Calculated properties

In1 Sb1 Se1 Te2 (R3m), -0.75% uniaxial strain along [1-100] by PBE+D3(BJ) → mean transverse strain 0.274 %
cubic BaZrO3, +0.8% uniaxial strain along [111] by GW (G₀W₀@LDA) → calculated smallest direct gap 5.108 eV; vs experiment: unstrained BaZrO3 (cubic perovskite, Pm-3m): smallest direct gap = 4.89 eV (UV-visible transmittance)
Pt2 Zn3 (P63/mmc), on the lattice of Pt2Sn3 by PET-OMat-S (machine-learned potential) → bulk modulus 23 GPa
Co1 Fe1 Ni1 Pt1 (Pmmm) by GGA-PBE (remark: without LO-TO splitting) → highest zone-center phonon 239 cm⁻¹
I-AuBr by PBE+D3(BJ) → formation energy -0.15 eV per atom; vs experiment: AuBr (phase not stated): formation enthalpy = -14 kJ/mol (298 K)
As (Pm-3m) by r2SCAN+rVV10 → bulk modulus 89 GPa; vs experiment: As (R-3m): bulk modulus = 59 GPa
Al1 B1 N1 P1 (R3m) by PET-OMAD-S (machine-learned potential) → formation energy -0.81 eV per atom
Sn4S5Se3 (P3m1) by PBE+D3(BJ) → lattice constant a 3.729 Å, lattice constant c 23.64 Å, density 5.086 g/cm³, mean distance to the nearest neighbour 2.627 Å, shortest distance from Se to its first shell of neighbours 2.695 Å, longest distance from Se to its first shell of neighbours 2.701 Å
Co2GeSi (P21), -0.8% biaxial strain in the (100) plane by GGA-PBE → lattice constant a 4.569 Å, lattice constant b 4.501 Å, lattice constant c 4.514 Å, density 7.820 g/cm³, mean distance to the nearest neighbour 2.341 Å, shortest distance from Si to its first shell of neighbours 2.320 Å
Zr7NbN8 (C2/m) by GGA-PBE → density of states within about 0.4 eV of the Fermi level 0.350 states/eV per atom
N2 O1 Si2 (Cmc21), +1% biaxial strain in the (001) plane by GGA-PBEsol → calculated smallest direct gap 4.798 eV
Mg2 O4 Si1 (P-3m1), +3% biaxial strain in the (10-10) plane by GGA-PBEsol → volume 10.9 Å³ per atom; vs experiment: unstrained Mg2 O4 Si1 (Pnma): volume = 10.37 Å³/atom (295 K, diffraction)
Ir by BLYP → volume 15.2 Å³ per atom; vs experiment: volume = 14.15 Å³/atom (diffraction)
L12 Pt3In by MACE-MPA-0 (machine-learned potential) → longitudinal speed of sound in a polycrystal 3.921 km/s, transverse speed of sound in a polycrystal 1.844 km/s, elastic Debye temperature 241.9 K; vs experiment: Debye temperature = 272 K (Cu3Au type, calorimetric, extrapolated to 0 K)
O3 Ru1 Sr1 (C2/m), +2% biaxial strain in the (100) plane, other dimensions held by GGA-PBE → density of states within about 0.4 eV of the Fermi level 0.622 states/eV per atom, energy relative to the unstrained cell 6.820 meV/atom, mean in-plane stress, positive in tension 4.258 GPa
GeSn5 (P3m1), -4.5% uniaxial strain along [0001] by RPBE → volume 35.2 Å³ per atom
Fe1 O6 Ru1 Sc2 (R3) by revTPSS (remark: doubtful: it includes the strain energy of another functional's geometry) → formation energy -2.22 eV per atom
ordered SnSe0.5Te0.5 (P4/mmm), at 1.5 GPa by MS2 → calculated band gap 0.00 eV
ordered KTa0.5Nb0.5O3 (P4mm) by GW (G₀W₀@PBE) → calculated smallest direct gap 3.577 eV
Al1 N3 Sc1 Y1 (Imm2) by SCAN (remark: doubtful) → electron effective mass 0.32 electron masses
ordered W0.5Mo0.5O3 (Pmm2), +1.2% biaxial strain in the (001) plane by HSE06@PBE → calculated band gap 1.78 eV
Li2SnN2 (P-3m1), +2.25% shear strain between [0001] and [1-100] by r2SCAN+rVV10 → energy relative to the unstrained cell 1.537 meV/atom, shear stress 2.200 GPa
C1 Hf1 N1 Zr1 (R3m) by GGA-PBE → volume 12.4 Å³ per atom
Cu2 Hg1 O4 Si1 (P-3m1) by GGA-PBE → spin polarisation near the Fermi level -44.92 %, largest spin moment on one atom 0.167 μB